Simulation summary

Calculations on a cadmium dopant on a tin site in cubic IrSn₂ (Fm3̄m, cubic) (1 in 16) with optB88-vdW yield a density of electronic states g(E) within roughly 0.4 eV on either side of the Fermi level of 0.461 states/eV per atom.
Calculations on hexagonal WPb₂ (P6₂22, hexagonal) with PET-MAD-S 1.6 (machine-learned potential) yield an enthalpy of formation of 1.10 eV per atom.
With AM05, we obtain for the neutral hafnium vacancy in baddeleyite-type hafnium oxide (24-atom cell, Hf-rich) (remark: doubtful: it includes the strain energy of another functional's geometry) a ΔE_f of 16.64 eV.
With rev-vdW-DF2, we obtain for α-PbO (P4/nmm) a V/N of 20.5 Å³/atom. As measured, it has a volume of 19.68 Å³/atom (77 K, diffraction).
With GGA-PBEsol, we obtain for the (11-20) surface of Ga3AlAs4 (P3m1) (6.0 Å film) a surface energy σ of 0.68 J/m2.
With GGA-PBE, we obtain for rhombohedral GaBiO₃ (R3c, rhombohedral) a theoretical density of 8.568 g/cc, an avg. NN distance r_NN of 2.031 Å, a unit cell dimension a of 5.602 Å, a lattice constant c of 13.98 Å and an average distance from Ga to its 6 nearest neighbors of 2.045 Å.
With PBE+D3(BJ), we obtain for a freestanding sheet of tetragonal V₂CO₂ (I4̄m2, tetragonal) (2 layers) an electron work function of 5.31 eV.
Calculations on thiospinel tricobalt tetrasulfide with rSCAN yield a density of electronic states g(E) within roughly 0.4 eV on either side of the Fermi level of 0.665 states/eV per atom.